Experimentally, AlN (F-43m) has a highest zone-centre phonon of 646 cm⁻¹ (film, infrared spectroscopic ellipsometry).
Task: estimate the GGA-PBE result for 3C-aluminium nitride (remark: without LO-TO splitting).
Answer: highest zone-center phonon frequency 637 cm-1

As measured, TeF4 (P212121) has a volume of 16.07 Å³/atom (diffraction).
Q: What does PBE+D3(BJ) give for tellurium(IV) fluoride (TeF$_{4}$) in P2$_{1}$2$_{1}$2$_{1}$?
A: The volume is 16.1 Å³/atom.

Task: estimate the LDA result for BiGeSbTe4 in I-4m2.
Answer: volume 31.5 Å³/atom

Q: What does GGA-PBEsol give for spinel magnesium gallium oxide in Fd$\bar{3}$m?
A: The calculated smallest direct gap is 3.035 eV.

Q: What does r²SCAN give for ordered Mg$_{0.25}$Cd$_{0.25}$Zn$_{0.5}$S in P3m1?
A: The formation energy is -1.09 eV/atom.

Task: estimate the GGA-PBEsol result for CuZn2O3 in Cm.
Answer: volume 11.6 Å³/atom

Task: estimate the PET-OMat-S (machine-learned potential) result for MnFePt$_{6}$ in P4/mmm.
Answer: volume 15.0 Å³/atom

Task: estimate the GGA-PBEsol result for In3GaP3Sb in Pmm2.
Answer: longest distance from Sb to its first shell of neighbours 2.760 Å

Task: estimate the PET-OMAD-S (machine-learned potential) result for a sheet of MoSe2 (on the lattice of MoS2).
Answer: lowest optical phonon at the zone centre (negative if imaginary) 164.2 cm⁻¹

Q: What does GGA-PBEsol give for Zn2PH in P-6m2 (at 4 GPa)?
A: The volume is 15.0 Å³/atom.

Task: estimate the PET-OMat-S (machine-learned potential) result for ordered W$_{0.5}$Mo$_{1.5}$AgPt in Pmm2.
Answer: volume 15.8 Å³/atom

Task: estimate the GGA-PBEsol result for ordered PbS$_{0.25}$Se$_{0.375}$Te$_{0.375}$ in Pmm2 (remark: doubtful: it includes the strain energy of another functional's geometry).
Answer: formation energy -0.41 eV/atom